| crystal | symmetry | system | expt. | method | remark | result |
|---|---|---|---|---|---|---|
| zircon-type YAsO4 | - | at the r²SCAN equilibrium geometry | - | QSGW | - | calculated band-gap energy 8.56 eV |
| rock-salt ZrC | Fm-3m | - | a = 4.698 Å (cubic) | RPBE | - | lattice parameter along the a axis 4.733 Å |
| hercynite (FeAl2O4) | - | - | C44 = 133.5 GPa (hercynite, spinel, single crystal, 298 K) | HSE06+D3 | D3 may have made this false; near a switch in D3 | single-crystal elastic constant C33 282 GPa; single-crystal elastic constant C44 124 GPa; single-crystal elastic constant C66 124 GPa |
| rock-salt SrTe | - | - | - | GGA-PBE | - | atomic volume 38.0 Å³/atom |
| Ba2BiInSe5 | Cmc2_1 | lattice parameters and atomic positions from r2SCAN+rVV10 | - | G0W0@HSE06 | - | calculated lowest direct bandgap 2.53 eV |
| rock-salt ThN | Fm-3m | - | formation enthalpy = -90.6 kcal/mol, or -1.96 eV/atom (298 K, derived using literature Th3N4 formation enthalpy and assumed heat capacity change, N2 equilibrium pressure) | revTPSS | - | ΔHf -1.65 eV per atom |
| Fe2MnSi | Fm-3m | - | saturation moment per atom = 0.583 μB (L2_1) | HSE06+D3 | in its own antiferromagnetic order | net spin moment 0.00 μB per atom |
| NaYbP2S6 | P-1 | - | - | BEEF-vdW | - | ΔHf -0.82 eV per atom |
| K4Nb2S11 | Pca2_1 | - | - | B3LYP | - | calculated lowest direct bandgap 2.74 eV |
| Li3NiCoMnO6 | C2 | - | - | BEEF-vdW | - | calculated lowest direct bandgap 1.06 eV |
| Rb4Ge(P2Se6)2 | Pca21 | - | volume = 30.18 Å³/atom (293 K, diffraction) | GGA-PBE | - | atomic volume 33.5 Å³/atom |
| inverse spinel MgFe2O4 | Imma | - | MgFe2O4 (alloy, Fd-3m): shear modulus = 80.1 GPa (ultrasonics at 300 MPa) | LDA | - | isotropic modulus of rigidity 72.9 GPa; orientation-averaged Young's modulus 192 GPa; isotropic transverse contraction ratio 0.317 |